Calculated properties

Formula & Symmetry & Case & Functional & Remark & Result & expt. \\
\hline
hexagonal Au$_{3}$Cr$_{7}$O$_{12}$ & P6$_{3}$/mcm & - & r²SCAN+U & the magnetic order is undecided & magnetic moment per atom 0.00 μ_B/atom & - \\
HoS & Fm-3m & - & isotropic Eliashberg theory in r²SCAN & - & isotropic Eliashberg T$_{c}$ 3.6 K & - \\
orthorhombic Cs$_{2}$Cd$_{3}$Te$_{4}$ & Ibam & - & r²SCAN+rVV10 & - & cell volume per atom 38.1 Å³ per atom & volume 37.08 Å³/atom (diffraction) \\
triclinic Sm$_{7}$Mo$_{7}$O$_{30}$ & P$\bar{1}$ & - & r²SCAN+U & 4f moments left out; the magnetic order is undecided & magnetic moment per atom 0.07 μ_B/atom & - \\
rhombohedral La$_{4}$ON$_{2}$ & R$\bar{3}$m & - & r2SCAN & - & intermediate principal plasma energy normalized to the largest 1; solar-weighted absorptance of a planar surface 47 %; luminous transmittance in daylight (10 nm film) 72 %; −ε$_{1}$/ε$_{2}$ at 633 nm 0.75; reflectance R at λ = 633 nm 53 %; variation of reflectance R with polarisation at 633 nm 2 points & - \\
tetragonal Sc$_{2}$WO$_{6}$ & P4$_{2}$/mnm & - & r²SCAN+U & - & theoretical density 5.82 g cm⁻³; energy above the convex hull of competing phases 6 meV/atom & - \\
orthorhombic GeMoO$_{4}$ & Cmmm & - & r2SCAN & - & theoretical density 6.30 g cm⁻³; energy above the convex hull of competing phases 52 meV/atom; cohesive energy 5.39 eV per atom & - \\
spinel ZnSc$_{2}$O$_{4}$ & - & temperature: 300 & r2SCAN & - & phonon thermal conductivity κ$_{ph}$ in the direction where it is highest, from the Boltzmann equation with r2SCAN at 300 K 15.17 W/(m K); isotopically pure average lattice thermal conductivity at 300 K (r2SCAN, BTE) 15.36 W/(m K); 4-phonon to total scattering rate ratio for heat-carrying modes (phonon BTE, r2SCAN, 300 K) 5.9 %; phonon mean free path at 50% cumulative lattice thermal conductivity at 300 K (BTE, r2SCAN) 94.9 nm; κ$_{lat}$ along the a axis at 300 K from the phonon Boltzmann equation in r2SCAN 15.17 W/(m K); lattice thermal conductivity along the b axis at 300 K (BTE, r2SCAN) 15.17 W/(m K) & - \\
rhombohedral Cd$_{2}$SiO$_{4}$ & R$\bar{3}$ & - & r²SCAN0 & - & high-frequency dielectric constant ε$_{∞}$ 2.84; min. optical phonon freq. (Γ point) 33 cm^-1; maximum zone-center phonon frequency with LO-TO splitting 1020 cm^-1 & - \\
tetragonal Pd$_{2}$CuGa & I4/mmm & - & PBEsol & - & magnetic moment per atom 0.00 μ_B/atom & - \\
Bi2MgO2F4 & Pbca & - & HSE06 & - & calculated direct gap E$_{g}$^dir 4.44 eV; theoretical density 7.70 g cm⁻³; energy above the convex hull of competing phases 0 meV/atom & - \\
trigonal Li$_{3}$Ag$_{2}$Zn$_{4}$ & P$\bar{3}$m1 & - & r2SCAN & - & theoretical density 6.24 g cm⁻³; energy above the convex hull of competing phases 8 meV/atom; cohesive energy 1.99 eV per atom; DOS(E$_{F}$) 0.26 per eV per atom & - \\
Te2O5 & P21212 & - & HSE06 & - & formation energy from the elements -0.87 eV per atom & - \\
monoclinic TlInGaI$_{3}$(101) slab & P2$_{1}$/m & - & r²SCAN+rVV10 & - & E$_{surf}$ 0.23 J/m2 & - \\
YCuO3 & Pnma & - & r²SCAN+U & - & calculated Kane energy E$_{P}$ of the lowest direct interband transition 0.00 eV; calculated blueshift of the optical absorption onset from the electronic band gap 0.25 eV; birefringence Δn at 589 nm 1.098; n at 589 nm 2.89 & - \\
orthorhombic Au$_{3}$Hg(001) slab & Pmma & - & r2SCAN & - & E$_{surf}$ 0.62 J/m2 & - \\
La3CuO6 & P2/m & - & the Bethe-Salpeter equation for an X-ray absorption spectrum (on r²SCAN's bands) & at one of O's 2 sites & BSE absorption cross-section at the first O K-edge peak 1.61 Mb & - \\
rhombohedral MgNiO$_{3}$ & R$\bar{3}$ & - & r2SCAN & - & formation energy from the elements -1.74 eV per atom & - \\
tetragonal Y$_{5}$Sb$_{4}$Se & I4/m & - & r2SCAN & - & theoretical density 5.84 g cm⁻³; energy above the convex hull of competing phases 0 meV/atom; cohesive energy 4.87 eV per atom; DOS(E$_{F}$) 0.21 per eV per atom & - \\
orthorhombic Gd$_{2}$Fe$_{3}$Ni$_{7}$(110) slab & Cmmm & - & r2SCAN & - & E$_{surf}$ 1.90 J/m2 & - \\
cubic BaTiO$_{3}$ & Pm$\bar{3}$m & - & r2SCAN & - & calculated direct gap E$_{g}$^dir 2.27 eV & band gap 3.41 eV (thermal gap from high-temperature equilibrium conductivity (above 600 C), conductivity minimum vs PO2) \\
Sc3TaN4 & Cmmm & - & r2SCAN & - & highest zone-centre vibrational wavenumber excluding the longitudinal-optical (LO) shift 623 cm^-1; frequency of the lowest-lying optical mode 163 cm^-1; rms vibrational wavenumber 407 cm^-1 & - \\
orthorhombic MgSb & Pbca & carriers: holes, per-atom: 0.1 & r2SCAN & the doped crystal may be unstable & r2SCAN-calculated critical temperature for superconductivity at a hole doping level of 0.1 per atom 4.6 K; anisotropic T$_{c}$ at a doping of 0.1 holes per atom (r2SCAN) 5.1 K; λ (r2SCAN, 0.1 holes/atom) 0.86; logarithmic average phonon frequency ω$_{log}$ at 0.1 holes per atom in r2SCAN 8.0 meV & - \\
tetragonal PH$_{4}$Br & P4/nmm & - & r²SCAN+rVV10 & - & B$_{0}$ 21 GPa & - \\
orthorhombic CaTiO$_{3}$(121) slab & Pnma & - & r2SCAN & - & E$_{surf}$ 1.17 J/m2 & - \\
LiZrSe2 & I41/amd & (100) surface & PBEsol & - & E$_{surf}$ 0.50 J/m2 & - \\
orthorhombic Ti$_{2}$Nb$_{6}$B & Cmcm & - & PBEsol & - & formation energy from the elements -0.15 eV per atom & - \\
orthorhombic CrMoO$_{4}$ & Cmmm & - & r2SCAN & - & cell volume per atom 10.4 Å³ per atom & - \\
monoclinic NaCa$_{3}$Gd$_{4}$Ti$_{3}$Ta$_{4}$NbO$_{28}$ & P2/m & - & HSE06 & - & calculated energy gap 4.16 eV & - \\
orthorhombic LiBe$_{2}$AlS$_{4}$ & Pmn2$_{1}$ & - & r2SCAN & - & shear modulus μ 41 GPa; E 103 GPa & - \\
tetragonal CdSb$_{2}$ & I4$_{1}$22 & - & r²SCAN+rVV10 & - & cell volume per atom 31.5 Å³ per atom & - \\
rhombohedral Hf$_{2}$ZrB$_{4}$C & R$\bar{3}$m & spin-orbit: if heavy & the Boltzmann equation for a metal (r²SCAN, scaled by Ziman's formula, with PBEsol's spin-orbit correction) & - & phonon-limited resistivity at 77 K from the Ziman formula (r2SCAN, including any spin-orbit correction) 0.49 uOhm cm & - \\